Q: What does HSE06 with spin-orbit coupling give for SnBiAgSe3 (No. 156)?
A: The computed band gap E_g is 0.00 eV.

Task: estimate the r2SCAN+rVV10 result for ThC2O6 (No. 15).
Answer: mass per unit volume 5.62 g cm⁻³ and atomisation energy per atom 6.64 eV atom⁻¹

Task: estimate the r2SCAN+rVV10 result for TiPO3F3 (No. 29).
Answer: heat of formation -3.06 eV atom⁻¹

Q: What does DFT-r2SCAN give for PaLaS4 (No. 166)?
A: The shear modulus of elasticity is 30 GPa and the tensile modulus is 81 GPa.

Task: estimate the the RPA on formation and cohesion (on PBEsol's orbitals) result for Y4AsP2 (R-3m).
Answer: RPA formation energy -1.50 eV atom⁻¹ and RPA cohesive energy 5.16 eV atom⁻¹

Q: What does DFT-HSE06 give for zinc-blende MnSe (F-43m)?
A: The computed smallest direct band-gap energy E_g,dir is 3.22 eV.
In the lab, MnSe (F-43m) shows a band gap of 3.4 eV (film).

Q: What does DFT-PBE give for hcp hafnium?
A: The mean atomic volume is 22.5 Å^3/atom.
As measured, Hf (P63/mmc) has a volume of 22.35 Å³/atom (diffraction).

Task: estimate the DFT-PBEsol result for BePtC2N2 (No. 160) (compare: mixture).
Answer: PBEsol equilibrium volume 10.37 Å^3/atom and E_form at the PBEsol level -0.019 eV atom⁻¹

Q: What does r2SCAN+rVV10 give for AlInCaTe4 (No. 82)?
A: The computed band gap E_g is 2.17 eV.

Task: estimate the DFT-PBE result for tetragonal strontium nickel tungstate.
Answer: net magnetization 0.00 μB/atom

Q: What does DFT-r2SCAN give for Cs3N3Te (No. 8)?
A: The net magnetization is 0.00 μB/atom.

Task: estimate the constrained RPA (on r2SCAN's bands without spin) result for VIBr2 (No. 2) (bands: r2scan).
Answer: cRPA Hubbard U for the frontier d bands 3.1 eV, J_H (cRPA, frontier d bands) 0.40 eV, frontier d-band interaction-to-bandwidth ratio U/W (cRPA) 4.42 and interionic electron-transfer cost normalised to the hopping-induced spread of the orbitals 2.75

Q: What does DFT-r2SCAN give for CrMnTlTe2 (No. 119)?
A: The maximum atomic magnetic moment μ_max is 4.14 Bohr magnetons, the μ_0M_s is 0.00 T and the FM stabilisation energy against the most favourable competing order is -407 meV per magnetic atom.

Q: What does DFT-PBE give for AlOBr (aluminum oxybromide) (No. 29)?
A: The mass per unit volume is 2.98 g cm⁻³, the E_compound − E_competing phases is -5 meV atom⁻¹ and the atomisation energy per atom is 4.80 eV atom⁻¹.

Q: What does DFT-r2SCAN give for Fe2PrNaO5 (No. 19)?
A: The mass per unit volume is 5.15 g cm⁻³ and the E_compound − E_competing phases is 68 meV atom⁻¹.

Q: What does r2SCAN+rVV10 give for HfCuTlS3 (No. 63)?
A: The bulk modulus B_0 is 52 GPa.